We ran HSE on double perovskite Ba2InNbO6 and found that its computed bandgap energy is 5.12 eV. We ran HSE on La2OSe2 (space group P2_1/c, monoclinic) and found that its computed bandgap energy is 2.96 eV. In the lab, GaAs (F-43m) shows a band gap of 1.4 eV (300 K). When GaAs is calculated with DD-r²SCANH with spin-orbit coupling, the computed bandgap energy is 1.24 eV. When SrCeO3 (space group R3c, rhombohedral) is calculated with HSE, the computed bandgap energy is 4.18 eV. When Sr3CrSe5 (space group P63/mcm) is calculated with r²SCAN, the computed bandgap energy is 0.00 eV. When Ba4TiSn3Si12O36 (space group P312, trigonal) is calculated with HSE, the computed bandgap energy is 5.30 eV. In the lab, Cd0.8Zn0.2Te (alloy, F-43m) shows an optical gap of 1.57 eV (300 K, transmission cut-on energy, optical transmission). When ordered Cd0.8Zn0.2Te (space group I-4, tetragonal) is calculated with HSE, the computed bandgap energy is 1.69 eV. In the lab, CoAl2O4 (Fd-3m) shows a band gap of 3.9 eV (powder, nanostructure, diffuse reflectance). When CoAl2O4 spinel is calculated with HSE, the computed bandgap energy is 5.10 eV. We ran HSE on ScGaN2 (space group Pmc21) and found that its computed bandgap energy is 3.65 eV. We ran HSE on CaSb4O9 (space group P2/c, monoclinic) and found that its computed bandgap energy is 3.45 eV. We ran r²SCAN on Ca2Pd4As3 (space group I-4m2, tetragonal) and found that its computed bandgap energy is 0.00 eV. When CaAlSiO4F (space group C2/c, monoclinic) is calculated with DD-r²SCANH, the computed bandgap energy is 9.48 eV. Experimentally, Ni3Sn4 (C2/m) has a band gap of 0 eV (metallic, no gap). We ran GGA-PBEsol on Ni3Sn4 (space group C2/m, monoclinic) and found that its computed bandgap energy is 0.00 eV. Measurements on GaAlO3 (alloy, R-3c) find a band gap of 6.45 eV (film, XPS energy-loss onset). When monoclinic GaAlO3 (space group C2/m) is calculated with HSE, the computed bandgap energy is 5.33 eV. When RaSc2F8 (space group C2/m, monoclinic) is calculated with DD-RSH-CAM with spin-orbit coupling, the computed bandgap energy is 11.59 eV. We ran r²SCAN+rVV10 on Lu7Pd2Te2 (space group Imm2, orthorhombic) and found that its computed bandgap energy is 0.00 eV. Experimentally, Cu2ZnGeSe2S2 (alloy, I-4) has a band gap of 1.69 eV (film, external quantum efficiency edge). When Cu2ZnGeSe2S2 (space group C2, monoclinic) is calculated with HSE, the computed bandgap energy is 1.28 eV. We ran r²SCAN+rVV10 on AgZn2GaSe4 (space group Cm) and found that its computed bandgap energy is 0.37 eV. When ScPtSn (space group P-62c) is calculated with r²SCAN, the computed bandgap energy is 0.00 eV. When ordered Ba1.5Sr0.5LuBiO6 (space group P-4m2, tetragonal) is calculated with DD-r²SCANH with spin-orbit coupling, the computed bandgap energy is 4.29 eV. Experimentally, PtS2 (P-3m1) has a band gap of 0.95 eV (layer-type structure). We ran rev-vdW-DF2 on 1T-PtS2 (space group P-3m1, trigonal) and found that its computed bandgap energy is 0.25 eV. When LaTl2Bi2 (space group Cmcm, orthorhombic) is calculated with r²SCAN+rVV10, the computed bandgap energy is 0.00 eV. When RaTiO3 (space group Amm2, orthorhombic) is calculated with r²SCAN, the computed bandgap energy is 3.04 eV. When SrCu2SiSe4 (space group I222, orthorhombic) is calculated with HSE, the computed bandgap energy is 1.45 eV.